First-principles data

At the HSEsol level, cubic strontium germanate shows a calculated energy band gap of 2.36 eV. In experiments on it, the band gap is 2.7 eV (cubic perovskite). At the HSE06 level, Be15SnGe16P32 (space group P-4) shows a calculated energy band gap of 0.00 eV. According to r2SCAN+rVV10, Mg2CdTeSe2 (space group P3m1) has a calculated energy band gap of 1.48 eV. At the HSE06 level, Bi3InSe6 (space group R3m) shows a calculated energy band gap of 0.97 eV. When Bi1.5In0.5Se3 (alloy, R-3m) is measured, the band gap is 0.6 eV (film, optical). According to HSE06+D3, TlSnBr2F (space group Imm2) has a calculated energy band gap of 3.60 eV. At the HSE06+D3 level, Y11ScIn12S36 (space group Pm) shows a calculated energy band gap of 3.02 eV. At the r²SCAN level, Ti5Pd (space group Cmmm) shows a calculated energy band gap of 0.00 eV. According to DD-r2SCANH with spin-orbit coupling, CuGa3P2Se2 (space group P-4m2) has a calculated energy band gap of 1.48 eV. According to an optimally tuned hybrid with spin-orbit coupling, MgAl2Te4 (space group I-4) has a calculated energy band gap of 3.19 eV. According to DD-r2SCANH with spin-orbit coupling, Sr3Ga4O9 (space group P-1) has a calculated energy band gap of 6.28 eV. At the r2SCAN+U level, LaMn3Fe4O12 (space group Im-3) shows a calculated energy band gap of 2.14 eV. According to HSE06, Ge2Te2Se (space group Fdd2) has a calculated energy band gap of 2.06 eV. According to HSE06+D3, LiHgI3 (space group Cmc21) has a calculated energy band gap of 2.69 eV. At the HSE06 level, half-Heusler ZrIrAs shows a calculated energy band gap of 1.06 eV. At the HSE06 level, BeSiAsP (space group I212121) shows a calculated energy band gap of 1.50 eV. According to r²SCAN, AgUF6 (space group P42/mcm) has a calculated energy band gap of 2.05 eV. At the HSE06 level, SrCa4O5 (space group C2/m) shows a calculated energy band gap of 5.16 eV. According to r2SCANh, Sr16Ge15TaO48 (space group Fm-3m) has a calculated energy band gap of 0.00 eV. According to HSE06, CoGa15Bi8P8 (space group C2) has a calculated energy band gap of 0.00 eV. According to evGW0, Cd2SnSiP4 (space group I-4) has a calculated energy band gap of 2.04 eV. According to G0W0 with spin-orbit coupling, Sr8Ca18MgO27 (space group R-3m) has a calculated energy band gap of 6.08 eV. At the an optimally tuned hybrid with spin-orbit coupling level, AgCd2InS4 (space group Pmn21) shows a calculated energy band gap of 2.29 eV. According to r2SCAN+rVV10, Pt2SnTe3 (space group P-3m1) has a calculated energy band gap of 0.00 eV. According to r²SCAN, HgZn2S3 (space group Fdd2) has a calculated energy band gap of 1.46 eV. According to HSE06, Sr3In2P4 (space group Pnnm) has a calculated energy band gap of 1.34 eV. At the HSEsol level, PbMg3Cd8Zn4Te16 (space group I-4) shows a calculated energy band gap of 1.14 eV. At the HSE06 level, La2ZrO5 (space group Pnma) shows a calculated energy band gap of 5.20 eV. At the r²SCAN level, Ca2Pd7ZnP3 (space group I-4m2) shows a calculated energy band gap of 0.00 eV. According to HSE06, AgHg2BS4 (space group Pmn21) has a calculated energy band gap of 1.70 eV. According to HSE06, LiBa2ScO4 (space group P4/mmm) has a calculated energy band gap of 3.17 eV. According to DD-RSH-CAM with spin-orbit coupling, InGa3O6 (space group P-1) has a calculated energy band gap of 5.24 eV. In experiments on (In0.25Ga0.75)2O3 (alloy), the band gap is 4.55 eV (film). At the r2SCAN+rVV10 level, Li2MgCl4 (space group Imma) shows a calculated energy band gap of 6.20 eV.